With r²SCAN+D3(BJ)-ATM, we obtain for zinc-blende BP (-2% [110] uniaxial strain) a lowest optical phonon at the zone centre (negative if imaginary) of 828.0 cm⁻¹, a mean electronic relative permittivity of 8.742 and a long-wavelength refractive index (mean over directions) of 2.957. Measurements on unstrained BP (F-43m) find an electronic permittivity of 7.8 (300 K) and a refractive index of 2.98 (single crystal, Brewster angle at 778 nm).

Calculations on As3SbSn2Zn2 in C2, monoclinic (-2.4% equibiaxial strain in (001)) with GGA-PBEsol yield a lowest optical phonon at the zone centre (negative if imaginary) of 48.70 cm⁻¹.

With Stillinger-Weber (force field), we obtain for Cd2Zn3S2Se3 in R3m (-2% biaxial strain in the (11-20) plane) a lowest optical phonon at the zone centre (negative if imaginary) of 47.56 cm⁻¹.

With GGA-PBEsol, we obtain for At3Ba4H4I in I4mm, tetragonal a lowest optical phonon at the zone centre (negative if imaginary) of 48.65 cm⁻¹, a mean electronic relative permittivity of 5.269, a long-wavelength refractive index (mean over directions) of 2.296 and a birefringence (extraordinary less ordinary index) of 0.023.

With HISS, we obtain for La4O in Pm-3m, cubic (biaxially strained by -2.4% in the (110) plane, cell otherwise fixed) a lowest optical phonon at the zone centre (negative if imaginary) of 68.19 cm⁻¹.

Calculations on Cu5Ge in R32 (+2.4% biaxial strain in the (0001) plane, other dimensions held) with GGA-PBEsol yield a lowest optical phonon at the zone centre (negative if imaginary) of 103.8 cm⁻¹.

Calculations on Mg2NiN2 in C2/m with SevenNet-l3i5 (machine-learned potential) yield a lowest optical phonon at the zone centre (negative if imaginary) of 119.4 cm⁻¹.

With r²SCAN, we obtain for CdPb2S2Se in P-3m1, trigonal (under 1 GPa pressure) a lowest optical phonon at the zone centre (negative if imaginary) of 49.31 cm⁻¹.

Calculations on Mg2NiZn in P4/mmm, tetragonal with PET-OMat-S (machine-learned potential) yield a lowest optical phonon at the zone centre (negative if imaginary) of 47.07 cm⁻¹.

With r²SCAN, we obtain for Au3InSc4 in R-3m, rhombohedral (under 4.5 GPa pressure) a lowest optical phonon at the zone centre (negative if imaginary) of 26.10 cm⁻¹.

With r²SCAN, we obtain for CoGeRe in P6_3/mmc, hexagonal a lowest optical phonon at the zone centre (negative if imaginary) of -47.20 cm⁻¹.

With r²SCAN, we obtain for Ag2RuSc3 in P4/mmm, tetragonal a lowest optical phonon at the zone centre (negative if imaginary) of 76.04 cm⁻¹.

Calculations on As3B3BiGa in P3m1, trigonal with LDA yield a lowest optical phonon at the zone centre (negative if imaginary) of 57.14 cm⁻¹.

With r²SCAN, we obtain for InPtRhSc in F-43m, cubic a lowest optical phonon at the zone centre (negative if imaginary) of 104.4 cm⁻¹.

With r²SCAN+D3(BJ), we obtain for CrIrS in Cmcm, orthorhombic a lowest optical phonon at the zone centre (negative if imaginary) of 125.6 cm⁻¹.

Calculations on AlAs3Ga3P in R3m, rhombohedral with GFN1-xTB (tight binding) yield a lowest optical phonon at the zone centre (negative if imaginary) of 40.84 cm⁻¹.